bismuthinite (Bi2S3) (Pnma): theory against experiment

### Static dielectric constant
| source | value | notes |
|---|---|---|
| r2SCAN+D3 | 65.7 | calculated |
| r2SCAN0 | 61.7 | calculated |
| r2SCAN+rVV10 | 65.8 | calculated |
| hybrid DFT (HSE06) | 59.1 | calculated |
| revPBE+D3 | 65.9 | calculated |
| PBE0 | 59.3 | calculated |
| r2SCAN+D4 | 65.6 | calculated |
| PBE+D3 | 67.6 | calculated |
| DFT-PBE | 62.7 | calculated |
| DFT-PBEsol | 67.2 | calculated |
| DFT (LDA) | 69 | calculated |
| r2SCANh | 63.5 | calculated |
| r2SCAN and r2SCAN+rVV10 | 65.8 | calculated |
| DFT (r2SCAN) | 63.7 | calculated |
| lab | 100 | single crystal |

### Mean speed of sound
| source | value | notes |
|---|---|---|
| r2SCAN+rVV10 | 1.86 km/s | calculated |
| lab | 1.781 km/s | - |

### Electronic dielectric constant
| source | value | notes |
|---|---|---|
| DFT (LDA) | 16.5 | calculated |
| r2SCAN+rVV10 | 11.9 | calculated |
| r2SCAN+rVV10 and r2SCAN | 11.86 | calculated |
| DFT (r2SCAN) | 11.86 | calculated |
| hybrid DFT (HSE06) | 10 | calculated |
| revPBE+D3 | 15.4 | calculated |
| DFT-PBE | 12.2 | calculated |
| PBE+D3 | 14.9 | calculated |
| DFT-PBEsol | 15.26 | calculated |
| r2SCAN shifted to the HSE06 gap + spin-orbit coupling | 13.1 | calculated |
| PBE0 | 9.73 | calculated |
| r2SCAN and r2SCAN+rVV10 | 11.9 | calculated |
| r2SCAN+rVV10 with independent particles and G0W0's gap, on the r2SCAN+rVV10 structure | 11.7 | calculated |
| r2SCAN, on the r2SCAN+rVV10 structure | 11.9 | calculated |
| lab | 10.9 | orthorhombic |